compound; symmetry; case; theory; remark; result; experimental value
GeSSe; P3m1; -; MACE-MPA-0+D3(BJ) (machine-learned potential); -; "shear modulus (Hill average) 18.82 GPa; Young's modulus (Hill average) 49.36 GPa; elastic constant C11 127.4 GPa; elastic constant C12 53.95 GPa; elastic constant C13 13.74 GPa; elastic constant C33 44.81 GPa"; -
Ta4Nb2N3; #8; -; GGA-PBEsol; -; formation energy -1.08 eV/atom; -
Bi3SbTe6; #160; biaxial ε∥ = -1.5%, (0001) plane; r²SCAN+D3(BJ); -; strain normal to the (0001) plane 1.719 %; -
Rh3Pb2S2; R-3m; -; MACE-MPA-0 (machine-learned potential); -; volume 19.4 Å³/atom; -
RuSi2; #225; -; SCAN; -; "density of states within about 0.2 eV of the Fermi level 0.702 states/eV per atom; mean Fermi velocity 5.962 10⁵ m/s"; -
corundum V2O3; R-3c; -; MACE-MPA-0 (machine-learned potential); doubtful: it relaxed to a cell whose proportions differ from the given one's by over 8%; volume 10.7 Å³/atom; volume 9.86 Å³/atom (diffraction)
Li2PtZn; #123; -; GGA-PBEsol; -; "lattice constant c 5.215 Å; density 8.527 g/cm³; mean distance to the nearest neighbour 2.496 Å"; -
cubic chromium(III) nitride; -; -; PET-OMat-S (machine-learned potential); "not the ground state; without LO-TO splitting"; highest zone-center phonon 187 cm-1; CrN (Fm-3m): highest zone-centre phonon 403 cm⁻¹ (film, 300 K, far-infrared ellipsometry)